Simulation summary

compound, space group, system, observed, functional, remark, result
Hg6SSe4Te, P3m1, -, -, PBEsol, "metallic, and in good metals electrons carry most of the heat; the lattice part leaves out scattering by electrons, so may be too high", lowest optical phonon at the zone centre (negative if imaginary) 15.01 cm⁻¹; mean lattice thermal conductivity at 300 K 0.515 W/(m K); lattice thermal conductivity across the c axis at 300 K 0.499 W/(m K); mean lattice thermal conductivity at 300 K with a single isotope of each element 0.516 W/(m K)
SnSi3, P-6m2, -, -, PET-OMAD-S (machine-learned potential), -, elastic constant C44 29.32 GPa; Poisson's ratio (Hill average) 0.283; Vickers hardness (empirical estimate) 5.380 GPa; longitudinal speed of sound in a polycrystal 5.702 km/s; transverse speed of sound in a polycrystal 3.135 km/s; elastic Debye temperature 364.6 K
Sc3Se, Cmcm, -, -, PBEsol, -, bulk modulus 75 GPa
Ga4Se3S2, C2/m, -, -, HSE06, -, density of states within about 0.2 eV of the Fermi level 0.170 states/eV per atom
Hg8Se3Te5, P3m1, -, -, PET-OMAD-S (machine-learned potential), -, elastic constant C44 10.24 GPa; Poisson's ratio (Hill average) 0.375; longitudinal speed of sound in a polycrystal 2.720 km/s; transverse speed of sound in a polycrystal 1.215 km/s; elastic Debye temperature 128.0 K
Hf2Zr4TiVN4, Imm2, -, -, r²SCAN, -, formation energy -1.29 eV per atom
HfPtPdCu, I-4m2, under biaxial strain of +2.4% in the (001) plane, -, r²SCAN, -, volume 15.7 Å³ per atom
Cu2ZnI2Cl2, Cmm2, -, -, HSE06, -, mean electron effective mass 0.29 electron masses
KRbTlI3, C2/c, -, -, optB86b-vdW, doubtful: it includes the strain energy of another functional's geometry, formation energy -1.49 eV per atom
Cd4SnGeO8, C2/m, -, -, HSE06, -, formation energy -1.33 eV per atom
Hg2AsI2, P-1, -, -, LDA, doubtful, mean electron effective mass 0.37 electron masses
SrRuP, P4/nmm, under biaxial strain of -0.8% in the (001) plane, -, PBEsol, -, "density of states within about 0.2 eV of the Fermi level 0.587 states/eV per atom; energy relative to the unstrained cell 1.677 meV/atom; mean in-plane stress, positive in tension -1.468 GPa"
tantalum pentoxide (Ta2O5), Cmmm, under biaxial strain of +0.8% in the (010) plane, unstrained Ta2O5 (phase not stated): band gap = 4.2 eV (300 K), DD-RSH-CAM, -, calculated band gap 4.47 eV
V3B4, Immm, -, volume = 8.52 Å³/atom (diffraction), r²SCAN, -, volume 8.4 Å³ per atom
Ba2HfSe4, I4/mmm, -, -, r2SCAN+SOC, -, formation energy -2.04 eV per atom
TaRh, Cmcm, -, -, HSE06, -, density of states within about 0.2 eV of the Fermi level 0.504 states/eV per atom; mean Fermi velocity 4.805 10⁵ m/s
Mg2AuZn3, R-3m, -, -, PET-OMat-S (machine-learned potential), -, shear modulus (Hill average) 35.22 GPa; Young's modulus (Hill average) 91.25 GPa; elastic constant C11 120.0 GPa; elastic constant C12 44.56 GPa; elastic constant C13 52.73 GPa; elastic constant C33 131.6 GPa
WAuSe4, P2/m, at the lattice parameters of CrAuSe4, -, r2SCAN+rVV10, -, calculated band gap 0.00 eV
scheelite-type yttrium orthovanadate, -, -, -, HSE06, -, formation energy -3.12 eV per atom
tungsten dichloride dioxide (WO2Cl2), Pmc21, under biaxial strain of -2% in the (100) plane, unstrained WO2Cl2 (Cc): band gap = 2.8 eV (UV-vis diffuse reflectance), HSE06, -, calculated smallest direct gap 2.823 eV
Sn3Si5GeC3, Cm, -, -, SevenNet-l3i5 (machine-learned potential), -, bulk modulus 93 GPa
SnHg2Zn2Te5, R3m, -, -, r²SCAN, -, volume 34.2 Å³ per atom
PtCuAl, P-3m1, -, -, HSE06, without LO-TO splitting, highest zone-center phonon frequency 302 cm⁻¹
lithium peroxide (LiO), P-62m, +3% uniaxial strain parallel to [1-100], -, optB88-vdW, -, "energy relative to the unstrained cell 3.382 meV/atom; uniaxial stress, positive in tension 4.247 GPa"